hexagonal RbF (P63/mmc, no. 194) by DFT (LDA) => volume 24 Å^3/atom [measured: RbF (Fm-3m): volume 22.43 Å³/atom (diffraction)]
hexagonal CaAgAs (P63/mmc, no. 194) by CHGNet 0.3.0 (machine-learned potential) => volume 23 Å^3/atom [measured: CaAgAs (P-62m): volume 21.32 Å³/atom (diffraction)]
hexagonal Co2RhNiP2 (P-62m, no. 189) by MACE-MPA-0 (machine-learned potential) => volume 12 Å^3/atom
orthorhombic NbW (Cmmm, no. 65), at a pressure of 3 GPa by DFT-PBEsol => volume 16 Å^3/atom
rutile SnO2 (P42/mnm, no. 136) by DFT-PBEsol => volume 12 Å^3/atom [measured: volume 11.92 Å³/atom (diffraction)]
orthorhombic LaSc2F9 (Cmmm, no. 65) by PET-MAD-S 1.6 (machine-learned potential) => volume 19 Å^3/atom
trigonal Cu2Al3 (P-3m1, no. 164) by DFT-r2SCAN => volume 15 Å^3/atom
orthorhombic GaB4As5 (Imm2, no. 44), at a pressure of 0.5 GPa by GFN1-xTB (tight binding) => volume 15 Å^3/atom
Ga2NP (P3m1) by DFT-PBEsol => volume 16 Å^3/atom
tetragonal Zn4P2S (P4/mmm, no. 123) by PET-MAD-S 1.6 (machine-learned potential) => volume 18 Å^3/atom
monoclinic Mo4HgPb (C2/m, no. 12) by vdW-DF-C09 => volume 17 Å^3/atom
Ti3CN2 (P-3m1), -0.8% biaxial strain in the (0001) plane by MACE-MPA-0 (machine-learned potential) => volume 10 Å^3/atom
theta-Ni2Si (P63/mmc) by DFT-PBE => volume 11 Å^3/atom [measured: volume 10.51 Å³/atom (diffraction)]
orthorhombic Hg4CdTe5 (Imm2, no. 44) by vdW-DF-cx => volume 34 Å^3/atom
monoclinic Co2Ag3Cu (P2/m, no. 10) by DFT-PBEsol => volume 14 Å^3/atom
Au2ZnSnTe4 (I-42m) by PET-OMat-S (machine-learned potential) => volume 33 Å^3/atom
trigonal Ga2PAs (P3m1, no. 156) by GFN1-xTB (tight binding) => volume 23 Å^3/atom
monoclinic Ge3Cl8 (P21/c, no. 14), uniaxial strain ε = -1.6% along [010] by rev-vdW-DF2 => volume 24 Å^3/atom
orthorhombic InGaTe2 (I222, no. 23) by DFT-PBEsol => volume 28 Å^3/atom
h-BN (P63/mmc, no. 194), at a pressure of 4.5 GPa by GFN1-xTB (tight binding) => volume 8 Å^3/atom [measured: BN (P63/mmc) at ambient pressure: volume 9.04 Å³/atom (diffraction)]
rhombohedral Hf2Ti2C3N (R3m, no. 160), at a pressure of 3 GPa by optB88-vdW => volume 11 Å^3/atom
rhombohedral AlGaMgS4 (R3m, no. 160) by DFT-PBE => volume 21 Å^3/atom
Be2SbTaAs4 (Pmm2) by DFT-PBEsol => volume 22 Å^3/atom
hexagonal TaP (P-6m2, no. 187) by PET-OMat-S (machine-learned potential) => volume 16 Å^3/atom
tetragonal KAg2PS4 (I-42m, no. 121) by DFT-PBE => volume 23 Å^3/atom [measured: volume 22.56 Å³/atom (diffraction)]
cubic Co3Fe (Pm-3m, no. 221) by revPBE => volume 11 Å^3/atom
monoclinic Ti4Si3Ge (P2/m, no. 10) by PET-OMat-S (machine-learned potential) => volume 15 Å^3/atom
rhombohedral Ta2MoCo9 (R3m, no. 160) by DFT-PBEsol => volume 11 Å^3/atom
SnTaS2Se2 (P3m1) by rev-vdW-DF2 => volume 22 Å^3/atom
Sn3GeTe8 (P2/m) by DFT (LDA) => volume 29 Å^3/atom
B1 NaF by PBE+SOC => volume 13 Å^3/atom [measured: volume 12.49 Å³/atom (341 K, diffraction)]
orthorhombic NaLiCu2S2 (Immm, no. 71) by DFT-PBEsol => volume 22 Å^3/atom